Simulation summary

With r2SCAN meta-GGA, we obtain for Ti6MoGe (R-3m) a formation energy of -0.1 eV/atom.
Calculations on K2ZnSnSe4 (I-42m) with r2SCAN meta-GGA yield a static dielectric constant of 9.
Calculations on monoclinic LiAgGe2Te3 (Cm) (gap: HSE06, wavelength: 589, thickness: 500) with r²SCAN with independent particles and HSE06's gap yield an electronic permittivity by independent particles of 17.54.
With an independent-particle absorption spectrum (r²SCAN, shifted to HSE06's gap), we obtain for SrSbO3 (P21/c) a birefringence at 589 nm of 0.026, a refractive index at 589 nm of 2.45 and a computed height of the onset of absorption above the band gap of 0.86 eV.
With phonons at Γ and the response to a field (r²SCAN+rVV10), we obtain for tetragonal CdZnTe2 (I-42d) a static permittivity, as AMSET was given it of 10.5 and a polar phonon's effective energy of 22 meV.
With r2SCAN meta-GGA, we obtain for orthorhombic Cs2SiP2 (Ibam) a magnetic moment of 0.0 μB/atom.
Calculations on monoclinic PbBO2F (P21) with r2SCAN meta-GGA yield an electronic permittivity of 3.26, a lowest optical vibration at Γ of 37 cm⁻¹, a highest vibration at Γ, with the longitudinal shift of 1563 cm⁻¹ and a mean frequency of the polar vibrations of 68 cm⁻¹.
With r²SCAN+rVV10, we obtain for cubic TlPb3Te3I (Pm-3m) a computed band gap of 0.0 eV.
Calculations on hexagonal BaSrPt2 (P-6m2) with r2SCAN meta-GGA yield a magnetic moment of 0.0 μB/atom.
Calculations on orthorhombic CdAs2 (Pna21) with G0W0 from r²SCAN (with r²SCAN's spin-orbit coupling added) yield a computed least direct gap by G0W0 with spin-orbit coupling of 1.68 eV and a computed excess of the least direct gap over the band gap by G0W0 with spin-orbit coupling of 0.02 eV.
Calculations on hexagonal TaH (P6222) with r2SCAN meta-GGA yield a formation energy of 0.0 eV/atom.
Calculations on Zr2Sb (I4/mmm) with DFT (PBEsol) yield a resistivity at 300 K of 47 μΩ cm.
With Boltzmann equation in PET-MAD, on a structure that the potential relaxed and DFT didn't, we obtain for hexagonal La2O2S (P-3m1) (temperature: 300) a share of the lattice thermal conductivity that is tunnelling between modes at 300 K by the Boltzmann equation in a learned potential of 1 %, a share of the heat-carrying phonons' scattering that is by four-phonon collisions at 300 K by the Boltzmann equation in a learned potential of 5 % and a free path beyond which half of the heat is carried at 300 K by the Boltzmann equation in a learned potential of 68.0 nm.
With PBEsol, quasi-harmonic to first order, we obtain for SrAlSi (P-6m2) a mean linear thermal expansion at 300 K by PBEsol of 14.0 10⁻⁶/K, a mean linear thermal expansion from 300 to 1000 K by PBEsol of 14.9 10⁻⁶/K, a mean Grüneisen parameter at 300 K by PBEsol of 1.35 and a thermal pressure coefficient at 300 K by PBEsol of 2.13 MPa/K.
Calculations on orthorhombic SeO2 (Pbca) with r²SCAN+rVV10 yield a magnetic moment of 0.0 μB/atom.
Calculations on Ca6Ge2Se3S5 (Pm) with HSE06 hybrid DFT yield a formation energy of -1.8 eV/atom.
Calculations on LiLuO2 (R-3m) with HSE06 hybrid DFT (remark: without LO-TO splitting) yield a highest zone-center phonon of 524 cm-1.
Calculations on monoclinic Tl2MgSiSe4 (Cm) with G0W0 from r²SCAN yield a computed excess of the least direct gap over the band gap by G0W0, before the exciton of 0.00 eV.
With r²SCAN+rVV10, we obtain for tetragonal WSI4 (I4) a volume of 36 Å³/atom.
Calculations on tetragonal YOF (P4/nmm) with HSE06 hybrid DFT yield a computed band gap of 6.6 eV. When YOF (R-3m) is measured, the band gap is 7.2 eV (powder).
Calculations on AgMgF5 (C2/c) with HSE06 hybrid DFT yield a computed band gap of 3.3 eV.
Calculations on monoclinic Sr2Sb2O2Se3 (C2/c) (gap: HSE06, wavelength: 589, thickness: 500) with r²SCAN with spin-orbit coupling, by independent particles and with the shift to HSE06's gap yield a spread of the onset of absorption between polarisations with spin-orbit coupling of 0.78 eV, a limiting solar efficiency of a film 500 nm thick with spin-orbit coupling of 27.9 % and an electronic permittivity by independent particles with spin-orbit coupling of 9.26.
Calculations on rhombohedral InGe2Se2Br3 (R3m) with r²SCAN+rVV10 yield a hole mass in the heaviest direction of 11.83 mₑ, a holes' distance to the next band at their edge of 0.47 eV, an electrons' least distance to the next band, among the states near their edge of 1.30 eV, a holes' least distance to the next band, among the states near their edge of 0.41 eV and a mean hole mass within the layers of 0.86 mₑ.
With r2SCAN meta-GGA, we obtain for rhombohedral Y2BeN2S (R-3m) a computed least direct gap of 3.45 eV.
Calculations on CaAl2Si2O8 (P321) (element: Ca) with a learned potential, harmonic, on a structure that the potential relaxed and DFT didn't yield a lowest optical phonon at Γ (negative if imaginary) by a learned potential of 93 cm⁻¹, a highest phonon at Γ without the LO shift by a learned potential of 1204 cm⁻¹, a lowest phonon among the waves that double the cell (negative if imaginary) by a learned potential of 48 cm⁻¹, a most imaginary phonon (negative, or 0 if there is none) by a learned potential of 0 cm⁻¹, a top of the phonon spectrum by a learned potential of 1297 cm⁻¹ and a mean phonon frequency by a learned potential of 507 cm⁻¹.
Calculations on K3TlF4 (I4/mmm) with r2SCAN meta-GGA yield a magnetic moment of 0.0 μB/atom.
Calculations on cubic Ga4GeAs3 (P-43m) with r2SCAN meta-GGA yield a volume of 23 Å³/atom.
Calculations on trigonal K3V5O14 (P31m) with r²SCAN+rVV10 yield a formation energy of -2.6 eV/atom.
With r2SCAN meta-GGA, we obtain for monoclinic La2Pd2I (C2/m) a formation energy of -1.0 eV/atom.
Calculations on alpha-BeI2 (Ibam) with r²SCAN+rVV10 yield a magnetic moment of 0.0 μB/atom.
Calculations on cubic Na3Al3(BO3)4 (I-43d) with r2SCAN meta-GGA yield a formation energy of -2.7 eV/atom.
With r²SCAN+rVV10, we obtain for trigonal BaCdSe2 (P3m1) a hole mass in the heaviest direction of 1.77 mₑ, a holes' distance to the next band at their edge of 0.00 eV, an electrons' least distance to the next band, among the states near their edge of 2.64 eV, a holes' least distance to the next band, among the states near their edge of 0.00 eV, a distance from the electrons' edge to the other spin's of 0.00 eV and a distance from the holes' edge to the other spin's of 0.00 eV.